Volume: theory against experiment

Na6Be8O11 (P-1)
- calculated, r2SCAN: 10.27 Å³/atom
- calculated, the RPA on the volume (on PBEsol's orbitals): 10.4 Å³/atom
- experiment: 10.64 Å³/atom (diffraction)

Zr6Ni20P13 (P-6)
- calculated, r2SCAN: 12.36 Å³/atom
- experiment: 12.54 Å³/atom (diffraction)

BaCl2·2H2O (P21/c)
- calculated, r2SCAN: 14.48 Å³/atom
- experiment: 14.52 Å³/atom (diffraction)

C6H13Cl2NO (P-1)
- calculated, r2SCAN+rVV10: 9.15 Å³/atom
- experiment: 9.72 Å³/atom (200 K, diffraction)
- experiment: 9.54 Å³/atom (120 K, diffraction)

Fe3C (Pnma)
- calculated, PBEsol: 9.031 Å³/atom
- calculated, MACE-MPA-0 (machine-learned potential): 9.534 Å³/atom
- calculated, PET-OMat-S (machine-learned potential): 9.433 Å³/atom
- experiment: 9.67 Å³/atom (100 K, diffraction)
- experiment: 9.69 Å³/atom (240 K, diffraction)
- experiment: 9.71 Å³/atom (diffraction)
- experiment: 9.68 Å³/atom (180 K, diffraction)

UPb3 (Pm-3m)
- calculated, r2SCAN: 28.69 Å³/atom
- experiment: 27.49 Å³/atom (diffraction)

rhombohedral Ni3Se2 (R32)
- calculated, PBEsol: 14.52 Å³/atom
- calculated, PBE: 15.27 Å³/atom
- calculated, r2SCAN: 14.86 Å³/atom
- calculated, LDA: 14.09 Å³/atom
- calculated, PET-OMat-S (machine-learned potential): 15.2 Å³/atom
- experiment: 15.21 Å³/atom (diffraction)
- experiment: 15.22 Å³/atom (diffraction)

C6H3ONCl4 (P-1)
- calculated, r2SCAN+rVV10: 14.69 Å³/atom
- experiment: 15.22 Å³/atom (100 K, diffraction)

C3H8BrNPd (P21/c)
- calculated, r2SCAN+rVV10: 10.62 Å³/atom
- experiment: 11.09 Å³/atom (120 K, diffraction)

TbVO2(SeO3)2 (P21/m)
- calculated, r2SCAN: 13.07 Å³/atom
- experiment: 13.14 Å³/atom (293 K, diffraction)

C3H9BF3P (P21/m)
- calculated, r2SCAN+rVV10: 8.94 Å³/atom
- experiment: 9.65 Å³/atom (100 K, diffraction)

C4H12NBr (P4/nmm)
- calculated, r2SCAN+rVV10: 8.52 Å³/atom
- experiment: 8.89 Å³/atom (150 K, diffraction)

CuH10C10P2O2I (C2)
- calculated, r2SCAN+rVV10: 12.09 Å³/atom
- experiment: 12.50 Å³/atom (103 K, diffraction)

YRh2Ge2 (I4/mmm)
- calculated, r2SCAN+rVV10: 17.22 Å³/atom
- calculated, PET-OMat-S (machine-learned potential): 17.78 Å³/atom
- calculated, LDA: 16.72 Å³/atom
- calculated, r2SCAN: 17.4 Å³/atom
- calculated, PBEsol: 17.08 Å³/atom
- experiment: 17.18 Å³/atom (diffraction)

KSb3O5 (P21/c)
- calculated, r2SCAN: 19.08 Å³/atom
- experiment: 18.39 Å³/atom (diffraction)

Sr2YCu2CoO7 (Ima2)
- calculated, r2SCAN+U: 12.86 Å³/atom
- experiment: 12.93 Å³/atom (diffraction)